Computed values

- Pb3GeO5 (P1): HSE06 theoretical smallest direct gap 3.51 eV
- Ag3VS4 (P-43m): r²SCAN+rVV10 average volume per atom 26 A^3/atom
- Bi3Al2Te3Br9 (Cm): r²SCAN+D4 density 4.81 g/cm³, ΔE vs. competing phases 25 meV atom⁻¹
- WBe22 (Fd-3m): r2SCAN theoretical band gap 0.0 eV; vs experimental value: band gap 0 eV (cubic, like Be22Re, a metal, no gap)
- MgCrP (Pnma): r2SCAN site magnetic moment (max.) 3.10 Bohr magnetons, magnetic polarization J 0.00 T, min(E_non-FM) − EFM -397 meV per magnetic atom
- NaC2N3 (R32): r2SCAN magnetic moment 0.0 μB/atom
- RbGeI3 (Pnma): r²SCAN+rVV10 theoretical band gap 2.3 eV
- rutile-type BeF2: r2SCAN average volume per atom 8 A^3/atom; vs experimental value: BeF2 (P6222): volume 12.43 Å³/atom (diffraction)
- ThTiSiO6 (Cm): r2SCAN average volume per atom 12 A^3/atom
- Eu2(SO4)F2 (C2): r2SCAN E_form -2.9 eV per atom
- TlSnF3 (Cm): PBEsol average volume per atom 19 A^3/atom
- Rb2Ir2F13 (P-1): r2SCAN density 4.72 g/cm³, ΔE vs. competing phases 15 meV atom⁻¹, cohesive energy 3.61 eV per atom, total DOS at the Fermi energy 0.52 per eV per atom
- CrNi3B4 (Pm): r2SCAN E_form -0.3 eV per atom
- K2Te (Fm-3m): r2SCAN average volume per atom 46 A^3/atom; vs experimental value: volume 45.15 Å³/atom (diffraction)
- marcasite LiO2: r²SCAN+rVV10 theoretical smallest direct gap 0.55 eV
- NaSbTeSe (Pm): HSE06+D3 theoretical smallest direct gap 0.33 eV, density 5.24 g/cm³, ΔE vs. competing phases 11 meV atom⁻¹
- CuPtSbSe3 (P2_1): r2SCAN theoretical band gap 0.0 eV
- MnSbO4 (P21/c): r²SCAN+U theoretical smallest direct gap 1.33 eV
- NaMnCl4 (R-3), transition: Curie: r²SCAN+U fit to orders paramagnetic Curie temperature θp by total-energy mapping of magnetic orders 121 K, width of the magnon spectrum from mapping the energies of magnetic orders onto a spin model 29 meV, spin wave stiffness coefficient from exchange constants fitted to spin configurations 66 meV Å²
- YOs2Ga3 (Cmmm): r2SCAN magnetic moment 0.0 μB/atom
- FeRu2O6 (P42/mnm): r2SCAN site magnetic moment (max.) 3.66 Bohr magnetons, magnetic polarization J 0.00 T, magnitude of the spin polarization at the Fermi level 0.0 %, min(E_non-FM) − EFM -61 meV per magnetic atom
- B9P11 (Pm): r²SCAN+rVV10 average volume per atom 13 A^3/atom
- MnFe7C (I4mm): r2SCAN average volume per atom 11 A^3/atom
- TaNi6Al (Fm-3m): r2SCAN magnetic moment 0.0 μB/atom